First-principles data

With DFT (r2SCAN), we obtain for Pd2Si (I4/mmm) a cell volume per atom of 15.3 A^3/atom. In the lab, Pd2Si (P-62m) shows a volume of 13.94 Å³/atom (diffraction).
With PET-OMAD-S (machine-learned potential), we obtain for rhombohedral TaSi4C5 (R3m) a cell volume per atom of 11.1 A^3/atom.
With PET-MAD-S 1.6 (machine-learned potential), we obtain for orthorhombic SnGe2SiO8 (Cmm2) a cell volume per atom of 9.6 A^3/atom.
With DFT (PBE), we obtain for ZnMn2Te4 (Fd-3m) a cell volume per atom of 27.1 A^3/atom.